* orthorhombic HfAl2CaO6 (#44), at p = 12 GPa: PBE electron effective mass m* 1.08 m₀
* hexagonal ordered Ta0.5Nb0.5C (#187): r²SCAN lowest zone-centre optic mode frequency (negative when imaginary) 204.2 1/cm
* tetragonal Mg4CBr4 (#139): PBE+D3 electron effective mass m* 0.14 m₀
* trigonal Hg2MgS3 (#156): LDA (remark: without LO-TO splitting) ω_max(Γ) 356 1/cm
* ThO2 (Fm-3m), -1% biaxial strain in the (001) plane: PBEsol energy relative to the unstrained structure 3.953 meV atom⁻¹, average in-plane normal stress (+ tensile, − compressive) -4.212 GPa
* trigonal TiLu2LaO6 (#156): PBE formation energy from the elements -3.24 eV per atom
* monoclinic NbSn2VTe8 (#10): LAK mean density of states in a window of roughly ±0.4 eV centred on EF 0.448 states/eV per atom, spin polarisation of the electronic states near the Fermi level 21.05 %, highest spin moment of any atom 2.002 μ_B
* eskolaite (chromia): r²SCAN calculated minimum direct energy gap 2.535 eV [measured: Cr2O3 (corundum, R-3c): smallest direct gap 3.2 eV (film, 300 K, UV-Vis-IR absorption)]